Calculated properties

tetragonal LaSiAl<sub>3</sub> in I4mm
functional: r²SCAN
density of electronic states g(E) within roughly 0.2 eV on either side of the Fermi level: 0.385 states/eV per atom
unscreened plasma energy averaged over polarisation directions: 4.725 eV
ω<sub>p</sub> (basal plane): 4.394 eV
ω<sub>p</sub> ∥ c: 5.326 eV
direction-averaged ρλ: 15.87 10⁻¹⁶ Ω m²
resistivity–mean free path product in the basal plane: 18.51 10⁻¹⁶ Ω m²

WIr5Al4 in P4/mmm
functional: BEEF-vdW
density of electronic states g(E) within roughly 0.2 eV on either side of the Fermi level: 0.304 states/eV per atom

orthorhombic NbTiCN in Pmm2
functional: GGA-PBEsol
density of electronic states g(E) within roughly 0.2 eV on either side of the Fermi level: 0.786 states/eV per atom
Fermi-surface average of v<sub>F</sub>: 2.582 10⁵ m/s
Hill shear modulus: 123.1 GPa
Hill-averaged Young's modulus: 320.5 GPa
unscreened plasma energy averaged over polarisation directions: 3.998 eV
direction-averaged ρλ: 9.380 10⁻¹⁶ Ω m²
experimental value: NbTiCN (alloy, Fm-3m): Young's modulus = 460 GPa (sound velocity)

Ta₂CrFe in #225, biaxial ε_∥ = +3%, (001) plane
functional: r2SCAN+rVV10
density of electronic states g(E) within roughly 0.2 eV on either side of the Fermi level: 0.309 states/eV per atom
Fermi-surface average of v<sub>F</sub>: 3.688 10⁵ m/s
strain-induced change in total energy: 40.90 meV atom⁻¹
average in-plane normal stress (+ tensile, − compressive): 14.62 GPa